Calculated properties

WC gives a (110) slab of half-Heusler ScPdSb (4.4 Å thick film) a CBM depth below vacuum of 3.28 eV.
HSE06 gives a 2D form of ordered MoS1.5Te0.5 [P2_1/m] (1-layer-thick film) a theoretical lowest direct bandgap of 2.078 eV.
PBEsol predicts that a (11-20) slab of Cd2MgS3 (cadmium magnesium sulfide) [P3m1] (8.2 Å thick film) has a surface energy σ of 0.48 J/m2.
rSCAN gives a neutral S antisite on the Mo site in a sheet of MoW2S6 (molybdenum tungsten sulfide) (supercell of 36 atoms) an IP of 5.56 eV.
r2SCAN+rVV10 gives a (100) slab of ordered Na0.5Li0.5AlSe2 [C222_1] (9.1 Å thick film) (remark: doubtful: it includes the strain energy of another functional's geometry) a surface energy σ of 1.10 J/m2.
LDA gives CrMoN2 (chromium molybdenum nitride) [P6_3/mmc] (remark: doubtful) a N(E) within ~0.4 eV of EF of 0.641 states/eV per atom.
r2SCAN+D3(BJ) predicts that ordered In0.875Al0.125N [Cm] has a theoretical largest eigenvalue gap in the neighborhood of the Fermi level of 0.450 eV and a theoretical E_LUMO − E_HOMO of 0.450 eV.
PBE+D3(BJ) predicts that a 2D form of epsilon-indium monoselenide (2 monolayers) has an effective mass of electrons of 0.15 mₑ.
PBEsol predicts that a (110) slab of intermetallic MnAu4 [I4/m] (4.5 Å thick film) has a theoretical electronic band gap of 0.00 eV.
PBEsol predicts that Nb4CrN5 (niobium chromium nitride) [I4/mmm] (remark: not the ground state) has a lattice parameter a of 3.051 Å, a unit cell dimension c of 21.89 Å, a calculated density of 8.048 g/cm3, a mean NN distance of 2.121 Å and a minimum nearest-neighbour distance of 2.010 Å.
PBE0@PBE gives a (100) slab of yttrium phosphate (thickness ≈ 10 Å, S substituted for the outermost O) a theoretical lowest direct bandgap of 4.804 eV.
r2SCAN+rVV10 gives a (001) slab of rock salt zirconium nitride [Fm-3m] (20.5 Å thick film) (remark: doubtful: it includes the strain energy of another functional's geometry) a surface energy σ of 1.85 J/m2.
PBE gives a (001) slab of ordered WGe0.5Si1.5 [Imma] (8.0 Å thick film) a mean NN distance of 2.556 Å, a vertical distance between the film's topmost and bottommost nuclei of 7.216 Å and a minimum nearest-neighbour distance of 2.483 Å.
PBEsol gives P substituting for S (site 4 of 4) in IrS2 [Pnma] (1 in 32) a substitution energy E_sub of 0.64 eV.
optB88-vdW gives S at the F position in α-calcium fluoride (1 in every 16 substituted) a total spin moment per cell of 1 μB and a largest single-site spin moment (m_max) of 0.739 μB.
PBEsol predicts that Pb2SnSe2Te [Imm2] (remark: without LO-TO splitting) has a highest-frequency Γ mode without LO–TO splitting of 129 1/cm.
PBEsol gives a (010) slab of YIn2Cu3O6 (yttrium indium copper oxide) [C2/m] (10.1 Å thick film) an IP of 4.68 eV.
PBEsol gives intermetallic MgAl [Fd-3m] an atomic volume of 19.1 Å^3/atom.
PBE0@PBE gives a (001) film of AgCl (about 11 Å thick, with K for the outermost Ag) an IP of 4.53 eV.
Measurements on ZnSe (α, F-43m) find a formation enthalpy of -164.5 kJ/mol (298.15 K, vapour pressure). SevenNet-l3i5 (machine-learned potential) predicts that ZnSe [P42/mnm] has an E_f of -0.66 eV atom⁻¹.
PBEsol predicts that a (11-20) slab of ordered AlAs0.5Sb0.5 [P3m1] (8.4 Å thick film) has a CBM depth below vacuum of 3.90 eV.
PBE predicts that Sc2GaN3 (scandium gallium nitride) [P-3m1] has a lattice parameter a of 3.161 Å and a unit cell dimension c of 7.588 Å.
As measured, bulk MoSe2 (P63/mmc) has a smallest direct gap of 1.54 eV (spectroscopic ellipsometry). LDA (VWN) gives a sheet of 3R-MoSe2 [R3m] (1 layer) a theoretical lowest direct bandgap of 1.563 eV.
optB88-vdW gives C1 N2 Nb6 [P312] an E_f of -0.99 eV atom⁻¹.
r²SCAN gives a (100) slab of ε-Cu3Sn [Pmmn] (6.4 Å thick film) a WF of 4.65 eV.
PET-MAD-S 1.6 (machine-learned potential) predicts that ordered ZnSe0.75S0.25 [P-43m] has a highest Gamma-point phonon wavenumber of the calculated cell of 280.5 1/cm and a ΔH_mix relative to ZnS (F-43m) and ZnSe (F-43m) of 7.934 meV atom⁻¹.
PBE+D3 predicts that the (11-20) surface of H2Cd2O2BrCl [P3m1] (9.2 Å film) has an IP of 6.73 eV.
PBEsol gives O3-type sodium chromium disulfide [R-3m] a magnetic moment of 0.75 μB/atom.
GFN1-xTB (tight binding) predicts that As at the Ge position in C1 Ge1 Si14 [P3m1] (1 in every 4 substituted) has a N(E) within ~0.4 eV of EF of 0.136 states/eV per atom.
PBE+D3(BJ) predicts that a 2D form of ordered InSe0.5S0.5 [R3m] (2 monolayers) (remark: doubtful) has an IP of 6.02 eV.
r2SCAN+D3(BJ) predicts that Si2CGe [P3m1] has a N(E) within ~0.4 eV of EF of 0.154 states/eV per atom.
PBEsol predicts that Cl substituting for O (site 1 of 3) in BaSrTa2O6 [P4/mmm] (1 in 24) has a substitution energy E_sub of 4.99 eV.